r2SCAN+D3(BJ)-ATM gives the (11-20) surface plane of CaCdPH (P6_3mc) (4.2 Å thin film) (remark: doubtful: it includes the strain energy of another functional's geometry) a surface energy σ of 0.80 J m-2. r2SCAN predicts that a neutral nitrogen vacancy (V_N) (site 2 of 4) in Ga5Al3N4P4 (Pm) (32-atom host supercell) has an avg. 1NN radial relaxation around the defect (+ outward, − inward) of -0.080 angstrom and a maximum host-atom displacement of 0.621 angstrom. SevenNet-0 (machine-learned potential) predicts that CrZn8 (I4/mmm) has a C44 of 0.65 GPa, a highest Γ-point phonon frequency of the simulation cell of 154.3 cm^-1 and a polycrystalline Poisson's ratio ν (Hill average) of 0.480. PBEsol gives Ti4GaC2As (P-6m2) a min. optical phonon freq. at Γ (imag. as negative) of 100.7 cm^-1. SOGGA gives substitutional cobalt on the palladium site (Co_Pd) in SrPdAgGe2 (I-4m2) (on 1 of 5 sublattice sites) (remark: doubtful: it includes the strain energy of another functional's geometry) a ΔE_sub of 1.34 eV. r2SCAN predicts that NiTi (I4/mmm) has a density of states within about 0.4 eV of the Fermi energy of 1.040 states/eV per atom, a DOS spin polarization near E_F of 5.89 % and a highest spin magnetic moment among all atomic sites of 0.953 μB. r2SCAN+rVV10 predicts that substitutional bismuth on the silicon site (Bi_Si) in sillimanite (Al2SiO5) (on 1 of 4 sublattice sites) has a theoretical largest spacing between adjacent energy levels near the Fermi level of 3.207 eV and a theoretical highest occupied to lowest unoccupied eigenvalue gap of 0.732 eV. In experiments on undoped Al2SiO5 (Pnma), the band gap is 9.1 eV (single crystal, XPS valence edge plus core-level electron energy loss onset). r2SCAN predicts that the (11-20) surface plane of Ga3AlAs4 (P3m1) (4.0 Å thin film) has a conduction band minimum below the vacuum level of 3.67 eV.